Calculated properties

| Crystal | Space group | System | Method | Remark | Result | measured |
|---|---|---|---|---|---|---|
| PdCuInBi | P3m1 | - | optB88-vdW | - | N(E) within ~0.4 eV of EF 0.426 states/eV per atom | - |
| Pd2GeSi | Pmn21 | - | revPBE | - | N(E) within ~0.4 eV of EF 0.283 states/eV per atom | - |
| RuPtNi2Ge4 | Pm | - | DFT (LDA) | - | N(E) within ~0.4 eV of EF 0.358 states/eV per atom | - |
| Y2Ag2MgSn | P3m1 | 1 + 1 superlattice | vdW-DF-cx | - | N(E) within ~0.4 eV of EF 0.693 states/eV per atom | - |
| LaCeCu2Sn2 | P-6m2 | 2 + 2 superlattice | DFT-PBE | doubtful: the average over energy may be far from the value at the Fermi level itself, and can even change the other way | N(E) within ~0.4 eV of EF 1.254 states/eV per atom; degree of spin polarisation around EF 47.36 % | - |
| TaMoSe4 | P-6m2 | - | rev-vdW-DF2 | - | N(E) within ~0.4 eV of EF 0.362 states/eV per atom | - |
| NbW | P4/nmm | (2,2) superlattice | DFT-PBE | - | N(E) within ~0.4 eV of EF 0.651 states/eV per atom | - |
| NiAs-type CrTe | P63/mmc | - | DFT-PBEsol | - | N(E) within ~0.4 eV of EF 0.683 states/eV per atom; degree of spin polarisation around EF 32.44 %; maximum spin magnetic moment on a single atom 3.225 μ_B | ordered moment = 2.45 μB (NiAs type, for Cr) |
| LaRhAs | I4_1md | - | DFT-PBEsol | - | N(E) within ~0.4 eV of EF 0.583 states/eV per atom | - |
| Ti2TaNbRu4 | P4/mmm | - | DFT (LDA) | doubtful | N(E) within ~0.4 eV of EF 0.852 states/eV per atom | - |
| 3C-silver | - | - | WC | - | N(E) within ~0.4 eV of EF 0.257 states/eV per atom; directionally averaged bare plasma frequency 9.280 eV; ρ0λ averaged over transport directions 8.394 10⁻¹⁶ Ω m² | plasma energy = 9.12 eV (Drude model) |
| bcc vanadium | - | - | DFT-PBEsol | - | N(E) within ~0.4 eV of EF 1.632 states/eV per atom; directionally averaged bare plasma frequency 8.081 eV; ρ0λ averaged over transport directions 3.507 10⁻¹⁶ Ω m² | plasma energy = 5.16 eV (Drude fit by eye to infrared optical constants) |
| TaC | P-62m | - | DFT-PBE | - | N(E) within ~0.4 eV of EF 0.556 states/eV per atom | - |
| BaGa4 | I4/mmm | - | DFT-PBEsol | - | N(E) within ~0.4 eV of EF 0.275 states/eV per atom | - |
| Ti4Si3Ge | Pmmm | - | DFT-PBEsol | - | N(E) within ~0.4 eV of EF 0.619 states/eV per atom | - |
| MoVS2TeSe | P3m1 | 2 + 2 superlattice | DFT (LDA) | - | N(E) within ~0.4 eV of EF 0.430 states/eV per atom; degree of spin polarisation around EF -10.61 %; maximum spin magnetic moment on a single atom 0.577 μ_B | - |